DFT results

HSE06 predicts that triclinic C₁₄H₁₅ClN₄O [P1̄, No. 2] has a calculated least direct gap of 4.07 eV and a calculated band gap with spin-orbit coupling of 4.05 eV. HSE06 predicts that monoclinic LaRbSiTe₄ [P2₁/m, No. 11] has a calculated least direct gap of 1.77 eV, a calculated band gap with spin-orbit coupling of 1.44 eV and a calculated least direct gap with spin-orbit coupling of 1.60 eV. HSE06 gives rhombohedral AuSiAs [R3m, No. 160] a calculated least direct gap of 1.97 eV, a calculated band gap with spin-orbit coupling of 1.11 eV and a calculated least direct gap with spin-orbit coupling of 1.75 eV. HSE06 predicts that tetragonal Ta₂NiO₆ [P4₂/mnm, No. 136] has a calculated least direct gap of 4.51 eV and a calculated band gap with spin-orbit coupling of 4.41 eV. HSE06 predicts that rhombohedral Ge₃As₂Se₆ [R3̄m, No. 166] has a calculated least direct gap of 0.59 eV and a calculated band gap with spin-orbit coupling of 0.55 eV. HSE06 gives orthorhombic CaKF₃ [Pnma, No. 62] a calculated least direct gap of 8.99 eV and a calculated band gap with spin-orbit coupling of 8.96 eV. When CaKF3 (Pnma) is measured, the band gap is 10.86 eV. GW (G₀W₀@r2SCAN) gives tetragonal Lu₂Si₂O₇ [P4₃2₁2, No. 96] a calculated least direct gap of 8.27 eV, a quasiparticle weight at valence top of 0.80, a quasiparticle weight at conduction bottom of 0.86, a calculated band gap with spin-orbit coupling of 7.92 eV and a calculated least direct gap with spin-orbit coupling of 8.14 eV. As measured, Lu2Si2O7 (C2/m) has an optical gap of 7.15 eV (10 K, exciton peak in synchrotron VUV luminescence excitation). HSE06 gives orthorhombic VInNa₂F₈ [Cmmm, No. 65] a calculated least direct gap of 3.71 eV. r2SCAN+rVV10 gives monoclinic GaSrNaP₂ [C2/m, No. 12] a calculated least direct gap of 0.82 eV. HSE06 predicts that monoclinic NaKSb₂O₄ [C2, No. 5] has a calculated least direct gap of 3.07 eV, a calculated band gap with spin-orbit coupling of 2.99 eV and a calculated least direct gap with spin-orbit coupling of 3.06 eV. HSE06 gives triclinic C₄H₆N₄O₇ [P1̄, No. 2] a calculated least direct gap of 3.46 eV and a calculated band gap with spin-orbit coupling of 3.46 eV. HSE06 gives orthorhombic ScAgGeS₃ [Cmcm, No. 63] a calculated least direct gap of 1.85 eV and a calculated band gap with spin-orbit coupling of 1.50 eV. HSE06 predicts that tetragonal Cu₄SiP₈ [I4₁/a, No. 88] has a calculated least direct gap of 2.06 eV and a calculated band gap with spin-orbit coupling of 1.90 eV. HSE06 gives Pb2MnO2Cl2 [C2/m] a calculated least direct gap of 3.00 eV and a calculated band gap with spin-orbit coupling of 2.68 eV. HSE06 gives orthorhombic Ga₅As₃Se₃ [Pmm2, No. 25] a calculated least direct gap of 1.47 eV and a calculated band gap with spin-orbit coupling of 1.46 eV. In experiments on Ga2.5As1.5Se1.5 (alloy, sphalerite, F-43m), the band gap is 1.6 eV (conductivity and Hall vs temperature). HSE06 gives monoclinic NpTlK₂Cl₆ [P2₁/c, No. 14] a calculated least direct gap of 3.73 eV.